Pd3Al5 [Pmmm] | EAM (force field) (remark: doubtful: it relaxed to a cell whose proportions differ from the given one's by over 8%; without LO-TO splitting) | highest-frequency Γ mode without LO–TO splitting 289 cm-1
TiTaFeIr intermetallic [F-43m, no. 216] | DFT (PBEsol) | E<sub>f</sub> -0.47 eV/atom
In<sub>2</sub>GaBAs<sub>4</sub> [I-42m, no. 121] | r2SCAN meta-GGA | C33 122.6 GPa | C44 53.41 GPa | ν (Hill average) 0.255 | empirically estimated Vickers hardness 6.468 GPa | polycrystalline longitudinal elastic wave velocity v<sub>l</sub> 4.840 km s⁻¹ | aggregate shear-wave velocity V<sub>S</sub> 2.776 km s⁻¹
GeTiO<sub>3</sub> [I4/m, no. 87] | vdW-DF-C09 (remark: doubtful: it includes the strain energy of another functional's geometry) | E<sub>f</sub> -2.47 eV/atom
FeTeCl<sub>7</sub> [P1, no. 1], at 2 GPa | DFT-LDA (remark: doubtful) | m<sub>e</sub>* 5.82 m0
alpha-oxygen (O), -3% biaxial strain in the (100) plane | rVV10+SOC | net spin moment 1.00 μ_B/atom
In3AlP2Sb2 [P-4m2] | MACE-MPA-0 (machine-learned potential) | isotropic shear modulus μ (Hill approximation) 22.29 GPa | Young's modulus E in the Hill approximation 59.08 GPa | C11 91.48 GPa | C12 29.95 GPa | C13 47.04 GPa | C33 75.49 GPa
fergusonite LaNbO4 [C2/c], +1.5% shear strain between [100] and [010] | DFT (PBEsol) | calculated direct gap E<sub>g</sub>,dir 3.814 eV; vs measured: unstrained LaNbO4 (monoclinic fergusonite, C2/c): band gap = 4.35 eV (powder, UV-vis diffuse reflectance)
Ca3SiO [Imma] | r2SCAN meta-GGA | E<sub>f</sub> -1.64 eV/atom
WAlO<sub>4</sub> (tungsten aluminum oxide) [Imm2, no. 44] | r2SCAN meta-GGA | E<sub>f</sub> -2.63 eV/atom
HI<sub>3</sub> [P2<sub>1</sub>/m, no. 11] | r²SCAN+D3(BJ) | lowest optical phonon frequency at Γ (imaginary shown as negative) -252.4 cm-1 | strong optical absorption onset E<sub>onset</sub> at 10 μm⁻¹ 2.124 eV | reflectance (589 nm) 22.68 % | real part of the complex refractive index at 589 nm 2.741 | extinction coefficient at 589 nm 0.430 | real part of the complex refractive index at 193 nm 2.155
HgGe<sub>2</sub>O<sub>5</sub> [P-1, no. 2] | GW (G0W0@HSE06) | calculated direct gap E<sub>g</sub>,dir 3.577 eV
W<sub>3</sub>MoS<sub>8</sub> (tungsten molybdenum sulfide) [Imm2, no. 44], -3% biaxial strain in the (010) plane | HSEsol | calculated direct gap E<sub>g</sub>,dir 1.941 eV; vs measured: Mo0.25W0.75S2 (alloy, P63/mmc): optical gap = 1.9 eV (1 layer, reflectance contrast at room temperature)
MgBe<sub>4</sub>SSe<sub>4</sub> [R3m, no. 160], +1% biaxial strain in the (10-10) plane | r2SCAN meta-GGA | V/N 18.5 Å3/atom
CrInTe<sub>4</sub> (chromium indium telluride) [P2/m, no. 10] | HSE06 hybrid DFT | net spin moment 0.00 μ_B/atom
C<sub>7</sub>Si [P-4m2, no. 115] | TM | E<sub>f</sub> 0.28 eV/atom
BaPtSi (barium platinum silicide) [P2<sub>1</sub>3, no. 198] | OFR2 (remark: doubtful: it includes the strain energy of another functional's geometry) | E<sub>f</sub> -1.02 eV/atom
C<sub>8</sub>H<sub>6</sub>Se<sub>2</sub> [P2<sub>1</sub>/c, no. 14], on the lattice of C8H6S2 | r²SCAN+D3(BJ) | hole effective mass (harmonic mean over directions) 2.578 m0
ZrRuMnAl intermetallic [F-43m, no. 216] | MACE-MPA-0 (machine-learned potential) | lowest optical phonon frequency at Γ (imaginary shown as negative) 172.3 cm-1
Hf<sub>5</sub>ZrSe<sub>8</sub> (hafnium zirconium selenide) [P1, no. 1], -1% uniaxial strain along [001] | DFT (PBEsol) | density of electronic states g(E) within roughly 0.4 eV on either side of the Fermi level 0.470 states/eV per atom | strain energy 0.679 meV/atom | uniaxial stress (+ tensile, − compressive) -1.104 GPa
Y3TiAl2O9 [P-3m1] | DFT (PBEsol) | V/N 10.4 Å3/atom
YGe<sub>2</sub> (yttrium germanide) [I4/mmm, no. 139] | AM05 | calculated band-gap energy 0.00 eV; vs measured: YGe2 (phase not stated): band gap = 0 eV (a metal, no gap)
Mo<sub>3</sub>WTe<sub>8</sub> (molybdenum tungsten telluride) [Imm2, no. 44], +0.75% biaxial strain in the (010) plane | MS2 | calculated band-gap energy 0.83 eV
In<sub>3</sub>AlN<sub>2</sub>As<sub>2</sub> [Pmm2, no. 25], on the lattice of In3AlN2P2 | DFT (PBEsol) | density of electronic states g(E) within roughly 0.2 eV on either side of the Fermi level 0.152 states/eV per atom
AsNO [I2<sub>1</sub>2<sub>1</sub>2<sub>1</sub>, no. 24] | AFQMC | cohesive energy per atom 3.775 eV/atom
BNH2 [P43212], at 1.5 GPa | HSE06+D3(BJ) (remark: without LO-TO splitting) | highest-frequency Γ mode without LO–TO splitting 3647 cm-1; vs measured: BNH2 (P43212) at ambient pressure: highest zone-centre phonon = 3442 cm⁻¹ (105 K, ATR infrared spectroscopy)
C4H11NO2S [Pmn21], +1.12% shear strain between [100] and [001] | HISS | calculated direct gap E<sub>g</sub>,dir 8.885 eV | hole effective mass (harmonic mean over directions) 1.447 m0
LiFeSe<sub>2</sub> (lithium iron selenide) [I4<sub>1</sub>/amd, no. 141] | DFT (PBEsol) | E<sub>f</sub> -0.50 eV/atom
tetragonal TaRu, +1% biaxial strain in the (100) plane | r2SCAN meta-GGA | V/N 16.0 Å3/atom; vs measured: unstrained TaRu (P4/mmm): volume = 15.37 Å³/atom (diffraction)
Ag<sub>8</sub>Tl intermetallic [I4/mmm, no. 139] | PET-MAD-S 1.6 (machine-learned potential) | isotropic shear modulus μ (Hill approximation) 22.66 GPa | Young's modulus E in the Hill approximation 61.80 GPa | C11 112.1 GPa | C12 47.40 GPa | C13 66.52 GPa | C33 94.75 GPa
Ir3Fe3Pd [Cmcm] | TM | density of electronic states g(E) within roughly 0.4 eV on either side of the Fermi level 1.012 states/eV per atom | max. atomic spin moment m<sub>s</sub> 2.793 μB
Pd<sub>2</sub>CuGa intermetallic [P4/mmm, no. 123] | WC | lowest optical phonon frequency at Γ (imaginary shown as negative) 113.2 cm-1